Calculated properties

| Formula | Symmetry | Method | Volume [Å^3/atom] | experiment |
|---|---|---|---|---|
| Ca3Y4Te5Cl8 | C2/m | DFT-r2SCAN | 33.6 | - |
| sulfur | R-3 | rev-vdW-DF2 | 22.8 | volume 24.10 Å³/atom (diffraction) |
| Rb2GaH3 | P-3m1 | HSEsol | 22.2 | - |
| LiSrAs | Pnma | DFT-r2SCAN | 23.2 | volume 23.13 Å³/atom (295 K, diffraction) |
| Li3CrF6 | R3 | r2SCAN+U | 9.7 | - |
| CeCoSi2 | Cmcm | DFT-r2SCAN | 16.6 | - |
| KLiZn2P2 | P-3m1 | DFT-PBE | 20.1 | - |
| Rb2MnV2O7 | C2/m | r2SCAN+U | 16.5 | - |
| YI9 | R-3c | r2SCAN+rVV10 | 45.1 | - |
| V2OsC | P6_3/mmc | DFT-r2SCAN | 11.4 | - |
| InVF3 | P6_3mc | r2SCAN+U | 18.2 | - |
| Tl2Hg3Se3S | C2 | r2SCAN+rVV10 | 27.1 | - |
| Fe3Ge | Pm-3n | DFT-PBE | 12.3 | Fe3Ge (P63/mmc): volume 12.21 Å³/atom (diffraction) |
| RbPS3 | P2_12_12_1 | HSEsol | 28.4 | - |
| o-hafnium oxide | Pca2_1 | DFT-r2SCAN | 11.1 | HfO2 (P21/c): volume 11.53 Å³/atom (diffraction) |
| Tl2MnI4 | Cmmm | r2SCAN+U+rVV10 | 44.3 | - |
| LiMn2Zn2P3 | Cm | r2SCAN+rVV10 | 16.9 | - |
| lead bromide iodide | Pnma | rev-vdW-DF2 | 33.8 | - |
| silver phosphate | Ccc2 | DFT-r2SCAN | 13.7 | Ag3PO4 (P-43n): volume 13.68 Å³/atom (diffraction) |
| Na2PtH6 | Fm-3m | DFT-HSE06 | 10.9 | - |
| cobalt trifluoride | I4_1/a | r2SCAN+U | 16.6 | CoF3 (R-3c): volume 12.09 Å³/atom (diffraction) |
| Cd2AsCl2 | P2_1/c | DFT-PBE | 27.5 | volume 25.63 Å³/atom (diffraction) |
| titanium dioxide | C2/m | DFT-PBE | 12.8 | TiO2 (P42/mnm): volume 10.41 Å³/atom (diffraction) |
| Cs3CoFeO5 | Ama2 | r2SCAN+U | 22.2 | - |